According to revPBE, a (110)-oriented B1 lead selenide surface (d_slab = 4.3 Å) has an E_vac − E_CBM of 2.9 eV. Experiment gives PbSe (Fm-3m) an electron affinity of 4.2 eV.

At the r2SCAN meta-GGA level, a 2D sheet of Ge₄TeS₃Se₄ (remark: doubtful) shows an E_vac − EF of 5.7 eV.

At the DFT (PBEsol) level, a neutral As vacancy (site 1 of 8) in GaAlAs2 in Cm (32-atom cell) shows a calculated largest eigenvalue gap in the neighborhood of the Fermi level of 0.202 eV and a calculated energy separation between the highest filled and lowest empty states of 0.000 eV.

At the DFT (PBEsol) level, KNbS2 in P63/mmc shows an average volume per atom of 20 Å3/atom. In the lab, KNbS2 (P63/mmc) shows a volume of 19.65 Å³/atom (diffraction).

At the DFT (PBE) level, pyrochlore bismuth stannate in Fd3̄m shows an average volume per atom of 14 Å3/atom.

According to AM05, a (001)-oriented FeB-type zirconium monogermanide surface (d_slab = 10.8 Å) (remark: doubtful: it includes the strain energy of another functional's geometry) has a γ_surf of 1.5 J/m².

According to PET-MAD-S 1.6 (machine-learned potential), Cs₂LiGaH₄F₂ in C2/m has an aggregate shear-wave velocity VS of 1.771 km/s and a Debye temperature (elastic) of 229.2 K.

At the PBEsol+U level, a (001) surface slab of CaGe (≈8 Å thick, Ca → Sc substitution at the outermost Ca sites) shows an E_vac − EF of 3.9 eV.